DFT results

With HSE06, we obtain for barium cuprate (No. 51) a largest spin moment on one atom of 0.667 μB.
With revPBE, we obtain for NaLaVO4 (No. 107) (ferromagnetic configuration) a largest spin moment on one atom of 0.741 μB.
Calculations on Li2Ni5Ga3 (No. 63) with PBE yield a largest spin moment on one atom of 0.000 μB.
With r²SCAN, we obtain for SrBi2Ni2O7 (No. 5) a largest spin moment on one atom of 1.860 μB.
Calculations on Na2VAlO4 (No. 12) (ferromagnetic (010) planes stacked antiferromagnetically) with r²SCAN yield a largest spin moment on one atom of 1.534 μB.
Calculations on Ni2B2O5 (No. 2) with PBE+U yield a largest spin moment on one atom of 1.810 μB.
Calculations on orthorhombic chromium vanadate with PBE yield a largest spin moment on one atom of 2.302 μB. When it is measured, the ordered moment is 2.1 μB (for Cr, 4.2 K).
Calculations on RuCoNi2Al5 (No. 25) (at 16 GPa) with r²SCAN (remark: doubtful) yield a largest spin moment on one atom of 1.540 μB.
With revTPSS, we obtain for FeOCl (P2/c) a largest spin moment on one atom of 3.733 μB.
Calculations on Ca2SnVO6 (No. 123) with HSE06 (remark: doubtful) yield a largest spin moment on one atom of 0.771 μB.
Calculations on rhombohedral chromium(III) chloride with r²SCAN+rVV10 yield a largest spin moment on one atom of 2.700 μB. In the lab, CrCl3 (R-3) shows an ordered moment of 2.86 μB (single crystal, for Cr, 5.5 K, single-crystal neutron diffraction).
With PBE+U, we obtain for MnWP2O8 (No. 11) a largest spin moment on one atom of 4.640 μB.
Calculations on La2CoAlO6 (No. 123) (under biaxial strain of -1% in the (100) plane) with rSCAN yield a largest spin moment on one atom of 1.857 μB.
With PBE, we obtain for SrNiAu2As (No. 129) a largest spin moment on one atom of 0.000 μB.
With HSE03, we obtain for LaSb2FeO6 (No. 146) (at 7.5 GPa) a largest spin moment on one atom of 4.148 μB.
With PBE, we obtain for Mn2HgS3 (Imm2) (spins alternating (001) planes) a largest spin moment on one atom of 4.120 μB and an energy relative to the ferromagnetic start of -163.4 meV per Mn atom.
With r²SCAN, we obtain for a sheet of Pb2CrWTe6 a largest spin moment on one atom of 2.768 μB.
With PBE+U, we obtain for Ruddlesden-Popper Sr3Fe2O6 a largest spin moment on one atom of 4.130 μB.
Calculations on KNiGeO4 (No. 9) with r²SCAN yield a largest spin moment on one atom of 1.970 μB.
Calculations on K6RhCrF12 (No. 166) with rSCAN yield a largest spin moment on one atom of 2.746 μB.
With r²SCAN, we obtain for CuFeMo2O8 (No. 15) a largest spin moment on one atom of 4.070 μB.
With PBE, we obtain for CrB2C2 (No. 58) a largest spin moment on one atom of 1.220 μB.
With PBE, we obtain for manganese carbonate (No. 167) (in the ZnCO3 lattice) a largest spin moment on one atom of 4.519 μB. In the lab, unstrained MnCO3 (calcite, R-3c) shows an ordered moment of 5 μB (for Mn).
Calculations on CoMgTi4O8 (F-43m) with HSE03 (remark: doubtful) yield a largest spin moment on one atom of 2.529 μB.